Simulation summary

| Compound | Space group | Case | Functional | Calculated Eg [eV] | observed |
|---|---|---|---|---|---|
| AuCuSn2 | P3m1 | -2% uniaxial strain along [0001] | DFT (LDA) | 0.00 | - |
| Li6TeO6 | R-3, no. 148 | (0001) biaxial strain, ε∥ = +3.6%, ε⊥ = 0 | DFT (PBEsol) | 2.82 | - |
| Zr2PbBaO6 | Pmm2, no. 25 | - | HSE06@PBE | 4.90 | - |
| MoSnCaO6 | P312, no. 149 | - | HSE06@PBE | 3.82 | - |
| SnCdCl4 | C2/m, no. 12 | - | HSE06@PBE | 3.77 | - |
| ordered Hf0.5Ti0.5O2 | Cmmm, no. 65 | - | GW (G₀W₀@PBE) | 3.65 | Hf0.5Ti0.5O2 (orthorhombic, Pbcn): optical gap = 3.42 eV (film, annealed, indirect allowed transition, XPS Hf:Ti 0.38:0.62, optical absorption) |
| CuNiMn2 | R3m, no. 160 | +3.6% shear deformation between [0001] and [11-20] | rev-vdW-DF2 | 0.00 | - |
| Sn8AuSb | C222, no. 21 | -1.6% isotropic strain within the (001) plane | DFT (PBE) | 0.00 | - |
| MgAlCH | P4/mmm | +0.75% uniaxial strain along [110] | RPBE | 0.00 | - |
| Al2InScN4 | Pm, no. 6 | (100) biaxial strain, ε∥ = +1.5%, ε⊥ = 0 | GW (G₀W₀@PBE) | 3.03 | - |
| NbTa2C3 | C2/m, no. 12 | Immm site ordering | r²SCAN+rVV10 | 0.00 | - |
| Al2BaB2O7 | R32, no. 155 | +3% isotropic strain within the (0001) plane | revPBE+D3 | 4.86 | unstrained Al2BaB2O7 (R32): optical gap = 6.19 eV |
| 2H-WSSe | - | - | r²SCAN+rVV10 | 1.06 | WSSe (P3m1): optical gap = 1.9 eV (film, 1 layer, 0 K, photoluminescence) |
| Ti2ZrHfO8 | Cmm2, no. 35 | - | revTPSS | 2.38 | - |
| rock-salt NaBr | Fm-3m, no. 225 | -1.2% isotropic strain within the (001) plane | HSE06@PBE | 5.21 | unstrained NaBr (Fm-3m): band gap = 7.7 eV (single crystal) |
| ordered W0.5Mo0.5S2 | P-6m2, no. 187 | at 3 gigapascals | PBEsol0 | 1.80 | W0.5Mo0.5S2 (alloy, P63/mmc) at ambient pressure: band gap = 1.4 eV (photoluminescence at ambient conditions) |
| InGa2N3 | C2221 | - | DFT (PBE) | 0.87 | - |
| Ta2Nb2ZrMoN6 | P-6 | - | DFT (PBEsol) | 0.00 | - |
| AlBN2 | P-6m2, no. 187 | - | GW (G₀W₀@PBE) | 3.75 | - |
| MoSeTe | P-6m2 | -3% biaxial strain in the (0001) plane | B3LYP | 1.18 | - |
| gamma-Bi2Pt | - | - | r²SCAN+D3(BJ) | 0.00 | band gap = 0 eV (trigonal layered, metallic, no gap) |
| SnSi2 | P-3m1, no. 164 | - | B3PW91 | 0.89 | - |
| MgTe3 | P-421m, no. 113 | -2% isotropic strain within the (001) plane | DFT (PBEsol) | 0.36 | - |
| In2TeSe | - | sheet, +1.5% biaxial strain in its plane | PW91 | 1.06 | - |
| Au2Na2TeSe | P4mm, no. 99 | at 1.5 gigapascals | DFT (LDA) | 0.00 | - |
| AuCa2Ge | Amm2, no. 38 | - | LAK | 0.00 | - |
| Al5Ti3 | Pmmm, no. 47 | +2% isotropic strain within the (010) plane | DFT (PBEsol) | 0.00 | - |
| β-V2Zn2O7 | - | uniaxially strained by -3.6% along [100], zero transverse strain | DFT (PBEsol) | 1.78 | - |
| ordered Sn0.5Ge0.5S2 | I-4, no. 82 | - | mBJ | 2.94 | - |
| BSb | - | free-standing 2D crystal, ε_biax = +3.6% in plane | revPBE | 0.47 | - |
| MgZn4O5 | I-4m2 | - | HSEsol | 2.68 | Mg0.2Zn0.8O (wurtzite, P63mc): band gap = 3.58 eV (film, 300 K, UV-Vis transmittance and reflectance) |
| Au3CsAsCl | P3m1, no. 156 | same cell size and shape as CsAu3PCl | GW (G₀W₀@PBE) | 0.91 | - |